DFT results

SbSO [I4/mmm], -2% uniaxial strain along [110] by PET-MAD-S 1.6 (machine-learned potential) -> wavenumber of the lowest-lying optical phonon at the Brillouin zone centre (negative if imaginary) -51.89 cm^-1
Lu-Pd-Ag compound LuPd2Ag [P4/mmm], on the lattice of ScPd2Ag by r2SCAN -> wavenumber of the lowest-lying optical phonon at the Brillouin zone centre (negative if imaginary) 119.1 cm^-1
ε-Ag3Sn [Pmmn], -1% biaxial strain in the (001) plane by HSE06 -> atomic volume 19 Å³ per atom; vs experiment: unstrained Ag3Sn (Pmmn): volume = 18.49 Å³/atom (diffraction)
cesium lithium zinc sulfide (CsLiZnS2) [C2/c] by HSE06 -> hole effective mass (harmonic mean over directions) 0.707 m_e
Be2SnSiP4 [I-4] by PBEsol (remark: without LO-TO splitting) -> ω_max(Γ) 620 cm^-1
Cr3Si-type V3Pt, -1.5% uniaxial strain along [110] by PBEsol -> wavenumber of the lowest-lying optical phonon at the Brillouin zone centre (negative if imaginary) 90.21 cm^-1
francium gold copper sulfide (FrAu2CuS2) [C2/m] by TASK -> conduction-band effective mass 0.37 m_e
AgHg2BSe4 [I-4] by PBEsol (remark: without LO-TO splitting) -> ω_max(Γ) 541 cm^-1
W2RuAg [Cmmm] by optB88-vdW -> DOS within ~0.2 eV of E_F 0.684 states/eV per atom
MoB3 [C2/m] by HSE03+SOC -> atomic volume 8 Å³ per atom
magnesium mercury oxide (Mg2HgO3) [R-3m] by r2SCAN+D3(BJ)-ATM -> computed electronic band gap 2.1 eV
V-W-Rh-Ni compound VWRhNi [Pmmm] by HSE12 -> wavenumber of the lowest-lying optical phonon at the Brillouin zone centre (negative if imaginary) 142.6 cm^-1
Ta3WCN3 [Pm] by LDA -> formation enthalpy -1.2 eV per atom
chalcopyrite magnesium silicon arsenide by mBEEF -> computed electronic band gap 1.8 eV; vs experiment: band gap = 1.83 eV
strontium manganese germanide (SrMnGe) [P4/nmm], +2% uniaxial strain along [001], other dimensions held by PBEsol+DMFT -> largest long-lived d-shell local moment in the paramagnetic state 2.585 μ_B, maximum short-time (τ = 0) d-shell moment 3.016 μ_B
AlSiP [P3m1] by r2SCAN -> atomic volume 20 Å³ per atom
strontium tin telluride (Sr4SnTe5) [I4/mmm], +1.5% uniaxial strain along [001] by r2SCAN (remark: without LO-TO splitting) -> ω_max(Γ) 133 cm^-1
W-Mo-Ru-Ni compound WMoRuNi [Pmm2] by SG4 -> atomic volume 14 Å³ per atom
Ga4SiO4 [I-4] by GFN1-xTB (tight binding) -> atomic volume 17 Å³ per atom
hafnium zirconium carbide (HfZr2C) [Cmmm] by WC -> computed electronic band gap 0.0 eV
Zr3Ta2AlC2 [P3m1] by OFR2 -> computed electronic band gap 0.0 eV
Ba-Ca-Zn-Bi compound BaCaZnBi2 [Cmc2_1], +1.5% biaxial strain in the (001) plane by PET-OMAD-S+D3(BJ) (machine-learned potential) (remark: without LO-TO splitting) -> ω_max(Γ) 228 cm^-1
Nb-Rh-Pb compound NbRhPb [F-43m] by PBEsol -> atomic volume 20 Å³ per atom
K3BiSe4 [C2/m], on the lattice of Ag3BiSe4 by HSE06 -> DOS within ~0.2 eV of E_F 0.135 states/eV per atom
Sr-Sc-Pt-Zn compound SrScPt2Zn [I-4m2] by HSE06 -> computed electronic band gap 0.0 eV
ZnBiS2I [C2/m] by mTASK -> conduction-band effective mass 0.63 m_e
Ti2Pt2Ni2InAl [P-4m2], at 6 GPa by r2SCAN (remark: without LO-TO splitting) -> ω_max(Γ) 346 cm^-1
strontium beryllium phosphide (SrBe2P2) [P-3m1] by PBEsol -> formation enthalpy -0.7 eV per atom
ordered Mo0.25W0.75Se3 [R-3] by PBEsol -> incompressibility 91 GPa
potassium beryllium phosphide (K4BeP2) [R-3m] by HSE06 -> computed direct band gap 2.016 eV
lanthanum thallium oxide (LaTlO3) [P6_3/mmc], on the lattice of LaInO3 by PBEsol -> wavenumber of the lowest-lying optical phonon at the Brillouin zone centre (negative if imaginary) -75.11 cm^-1, relative permittivity ε_r (electronic contribution, averaged over directions) 5.372, direction-averaged n(0) 2.318, birefringence Δn (n_e − n_o) -0.020
calcium zinc silicide (Ca2Zn3Si) [R-3m] by PBEsol (remark: without LO-TO splitting) -> ω_max(Γ) 240 cm^-1